DFT results

Ba₃ZnN₂O (P4/mmm, no. 123)
functional: DFT-LDA
remark: without LO-TO splitting
highest optical phonon frequency at Γ: 662 cm⁻¹

Hf₂Mn₃Ga (R-3m, no. 166), -0.5% biaxial strain parallel to (0001)
functional: HSE
remark: without LO-TO splitting
highest optical phonon frequency at Γ: 338 cm⁻¹

Pb5SeTe4 (C2/m)
functional: PET-OMat-S (machine-learned potential)
remark: without LO-TO splitting
highest optical phonon frequency at Γ: 107 cm⁻¹

Ti₃C (R-3c, no. 167)
functional: GFN1-xTB (tight binding)
remark: without LO-TO splitting
highest optical phonon frequency at Γ: 466 cm⁻¹

PdSe2F (C2221), +3% uniaxial strain along [100]
functional: r²SCAN
remark: without LO-TO splitting
highest optical phonon frequency at Γ: 322 cm⁻¹

AcHgO6I (P312), +3% biaxial strain in the (0001) plane, other dimensions held
functional: r2SCAN+D3(BJ)
remark: without LO-TO splitting
highest optical phonon frequency at Γ: 674 cm⁻¹

RuSbAs (Pmn2₁, no. 31), at the lattice parameters of NiSbAs
functional: GGA-PBEsol
remark: without LO-TO splitting
highest optical phonon frequency at Γ: 311 cm⁻¹

B1 lead monosulfide
functional: DFT-LDA
remark: without LO-TO splitting
highest optical phonon frequency at Γ: 93 cm⁻¹
experiment: highest zone-centre phonon 65.04 cm⁻¹ (300 K, zone-centre TO phonon)